Computed values

Calculations on a dilute Cu dopant in Zr3AlN in Cmcm with r²SCAN (remark: it replaces Al; with a chemical potential of -1.34 eV for the replaced atom) yield a dissolution energy from the elemental solute of -0.28 eV.

With r²SCAN, we obtain for La2CuSbS6(11-1) in P21/c (terminated by a half layer of S, with La beneath) a WF of 5.52 eV.

With r2SCAN with HSE06 band edges, we obtain for Si on As's site in Ag2VO2(AsO4) in P-1 a (-/0) acceptor level above the valence band of 0.93 eV and a (-/0) acceptor level below the conduction band of 1.98 eV.

With r²SCAN, we obtain for the (001) surface of RbLiO in Pnma (ending in Rb over O) an isotropic part of the surface stress tensor (positive for tension) of 0.0 N/m.

With r2SCAN with HSE06 band edges, we obtain for oxygen-site nitrogen in rh-In2O3 an emission FWHM at 300 K for hole capture in charge state -1 of 0.52 eV.

With HSE, we obtain for the vacancy–oxygen complex (V(N)–O(N)) in AlN (remark: O_N–v_N(+4) may not be converged) a pair binding energy (E_F at the VBM, positive means attraction) of -1.34 eV.

Calculations on Ca2NiRhSn4(100) in Amm2 (Sn-terminated, with CaNi beneath) with r²SCAN yield a WF of 4.18 eV.

With r2SCAN+rVV10 with HSE06 band edges, we obtain for Al on Sn's site in Ag2CdSnS4 in I-42m a (-/0) acceptor level above the valence band of 0.09 eV and a (-/0) acceptor level below the conduction band of 1.22 eV.

With r²SCAN, we obtain for tetragonal BaNi2As2(001) (terminated by a half layer of Ba, with As beneath) an isotropic part of the surface stress tensor (positive for tension) of 0.9 N/m.

Calculations on a mercury monovacancy in ordered Mg0.5Hg0.5Se in Cm (site 2a at 0.75 0 0.24) with HSE yield a (0/2+) transition level above the valence band of 0.62 eV, a (0/2+) transition level below the conduction band of 0.88 eV, a (2-/0) transition level above the valence band of 0.79 eV and a (2-/0) transition level below the conduction band of 0.71 eV.

With r²SCAN, we obtain for rutile VO2(110) (O-terminated, with V2O2 beneath) an outward displacement of the outermost O atoms relative to the slab centre of 0.10 Å.

Calculations on the lutetium–carbon complex (Lu(Hf)–C(O)) in monoclinic HfO2 with HSE yield a total magnetic moment in charge state +3 of 0 μ_B, a total magnetic moment in charge state +2 of 1 μ_B, a total magnetic moment in charge state 0 of 1 μ_B and a total magnetic moment in charge state -3 of 0 μ_B.

With HSE, we obtain for ZnSnP2(001) in P-4m2 (terminated by a half layer of Zn, with P beneath, from the bulk band edges) a valence band maximum below the vacuum level of 5.04 eV. Experimentally, ZnSnP2 (I-42d) has an ionisation energy of 5.2 eV.

Calculations on a random substitutional alloy of CaxLa1−xNi2Ge2 (x = 0.25) in I4/mmm with r²SCAN yield a formation energy from the elements of -0.66 eV per atom.

Calculations on ordered Hg0.5Cd0.5Te0.5S0.5(11-20) in R3m (HgCdTeS-terminated, with HgCdTeS beneath) with r2SCAN+rVV10 yield an outward displacement of the outermost S atoms relative to the slab centre of -0.23 Å, an outward displacement of the outermost Cd atoms relative to the slab centre of -0.80 Å, an outward displacement of the outermost Hg atoms relative to the slab centre of -0.31 Å and an outward displacement of the outermost Te atoms relative to the slab centre of 0.53 Å.

Calculations on hexagonal La2O3 in P-3m1 with r²SCAN yield a shortest La–O distance of 2.37 Å.